Simulation summary

formula & symmetry & case & method & result & lab value \\
\hline
GaBiAl2O6 & R3 & 2 + 2 superlattice & DFT-PBEsol & ΔH_f -2.29 eV per atom & - \\
AuNi₄ & Immm & - & DFT-r2SCAN & magnetic moment per atom 0.56 Bohr magnetons per atom & - \\
ordered Ba₀.₅Sr₀.₅MgCoGa₂ & P4/mmm & periodic 1/1 multilayer & DFT-PBEsol & bulk modulus B_0 65 GPa & - \\
C₂VW & Imm2 & - & PBEsol+DMFT & max. long-lived d moment (PM state) 0.235 μB; maximum instantaneous local moment of a d shell 1.746 μB; mass enhancement factor 1.162 & - \\
AuLi₂Sb & F4̄3m & - & DFT (LDA) & V/N 16.9 Å^3/atom & volume = 16.71 Å³/atom (diffraction) \\
CuSbTe2 & R-3m & - & DFT-PBEsol & ΔH_f 0.19 eV per atom & - \\
Cr₄HfTa & F4̄3m & - & DFT-PBEsol & ΔH_f -0.12 eV per atom & - \\
Hf₂Si₂TaW & P2₁/m & periodic 4/4 multilayer & DFT-r2SCAN & optical reflectance for 589 nm light 51.96 %; refractive index n (λ = 589 nm) 3.598; imaginary part of the refractive index at 589 nm 2.970; refractive index n (λ = 193 nm) 2.030; imaginary part of the refractive index at 193 nm 2.025 & - \\
CeLaPt₈ & P4/mmm & periodic 1/1 multilayer & DFT-PBEsol & ΔH_f -0.50 eV per atom & - \\
Co4LiGaGe2 & P4/mmm & 1 + 1 superlattice & DFT-HSE06 & N(E) within ~0.4 eV of E_F 0.259 states/eV per atom & - \\
Cd₃Mg₃Se₂Te₄ & Cm & - & PET-OMat-S (machine-learned potential) & bulk modulus B_0 37 GPa & - \\
Al₄CuIr & Pmmn & periodic 2/2 multilayer & HSE12s & N(E) within ~0.4 eV of E_F 0.336 states/eV per atom & - \\